HSE06+D3 run on HgCl2 in Pnma finished: cell length a = 12.654 Å, cell length b = 5.914 Å, c lattice constant = 4.339 Å; vs observed: a = 12.735, b = 5.963, c = 4.325 Å (diffraction, on the paper's own axes)
PBE run on V2CAs MAX phase finished: cell length a = 3.107 Å, c lattice constant = 11.404 Å; vs observed: a = 3.11, c = 11.3 Å (MAX phase)
SCAN run on rocksalt MgO finished: polycrystalline shear modulus G = 139 GPa, Young's modulus of a randomly oriented polycrystal = 331 GPa, isotropic Poisson ratio ν = 0.185, c11 = 327 GPa, c12 = 99.1 GPa, c13 = 99.1 GPa; vs observed: shear modulus 130 GPa, Young's modulus 310 GPa (ceramic, typical value), Poisson's ratio 0.18 (295 K, Voigt-Reuss-Hill average of measured elastic constants), C11 294 GPa (periclase, single crystal, 298 K, adiabatic), C12 95.36 GPa (single crystal, 298 K)
r2SCANh run on monoclinic SrHI3O9 in P21/c finished: atomic volume = 14.9 Å3/atom